Compound; Space group; Case; Functional; Remark; Result; experiment
Tl3Ta3O6(BO3)2; P-62m; -; DD-r2SCANH with spin-orbit coupling; -; computed electronic band gap 4.01 eV; -
Cr3CP; Cmcm; no spin; DFT (r2SCAN); -; computed electronic band gap 0.00 eV; -
Ce-Co-Zn compound Ce2Co2Zn; Cmce; -; DFT (r2SCAN); -; mean atomic volume 18.4 Å³/atom; -
Na3PbCr3O8; R-3m; -; r2SCAN+U; the magnetic order is undecided; "maximum on-site magnetic moment 2.50 μ_B; net magnetization 0.60 T; min(E_non-FM) − E_FM 0.0 meV per magnetic atom"; -
Cs2Hg3Te4 (cesium mercury telluride); Pbcn; -; hybrid DFT (HSE06); -; computed electronic band gap 1.87 eV; -
Na2GeP2; Ibam; -; DFT (r2SCAN); -; computed minimum direct energy gap 1.18 eV; -
Tl2Se; P-3m1; -; rev-vdW-DF2; -; magnetic moment per atom 0.00 μB per atom; -
Si3P5H7; P1; -; hybrid DFT (HSE06); -; computed minimum direct energy gap 4.01 eV; -
Mn-Ir-Zn-Sn compound MnIr5Zn3Sn; R3m; -; DFT (r2SCAN); -; magnetic moment per atom 0.40 μB per atom; -
ErAs; P63/mmc; -; DFT (r2SCAN); 4f moments left out; magnetic moment per atom 0.00 μB per atom; -
Eu-Pt compound EuPt5; P6/mmm; -; DFT (r2SCAN); -; formation energy per atom -0.67 eV atom⁻¹; -
NbOBr2; C2; -; HSE06+D3; -; "computed minimum direct energy gap 2.01 eV; calculated density 5.07 g/cm3; E_hull (compound itself excluded from the hull) -41 meV/atom"; -
ScNiPtGa4; P4/mmm; -; DFT (r2SCAN); -; "calculated density 8.85 g/cm3; cohesive energy of the solid 4.36 eV atom⁻¹; N(E_F) 0.291 per eV per atom"; -
NaLuS2 (sodium lutetium sulfide); R-3m; -; hybrid DFT (HSE06); -; computed minimum direct energy gap 4.34 eV; -
Tl2Mn3Se4 (thallium manganese selenide); Cm; -; r2SCAN+rVV10; -; computed electronic band gap 1.30 eV; -
elpasolite Cs2NaBiF6; Fm-3m; -; DFT (r2SCAN); -; B_0 37 GPa; -
Sc3AlO6 (scandium aluminum oxide); R3; -; r2SCANh; -; mean atomic volume 10.7 Å³/atom; -
XA-type Fe2CoSi; -; -; DFT (PBE); -; magnetic moment per atom 1.24 μB per atom; saturation moment per atom = 1.22 μB (polycrystal, 5 K, SQUID magnetometry at 5 T)
CsF2 (cesium fluoride); I4/mmm; -; DFT (r2SCAN); -; mean atomic volume 23.1 Å³/atom; -
Na3Lu2Cl9 (sodium lutetium chloride); P1; -; hybrid DFT (HSE06); -; computed minimum direct energy gap 6.80 eV; -
Ga2I3 (gallium iodide); P21/c; -; r2SCAN+rVV10; -; formation energy per atom -0.44 eV atom⁻¹; -
La2NiPtO6 (lanthanum nickel platinum oxide); P21/c; -; r2SCAN+U; -; "maximum on-site magnetic moment 1.67 μ_B; net magnetization 0.00 T; min(E_non-FM) − E_FM -5 meV per magnetic atom"; -
Ca2H3Br; P-3m1; -; hybrid DFT (HSE06); -; computed minimum direct energy gap 2.84 eV; -
Gd-Ni compound Gd3Ni; Pnma; -; DFT (PBE); -; mean atomic volume 26.9 Å³/atom; volume = 26.74 Å³/atom (diffraction)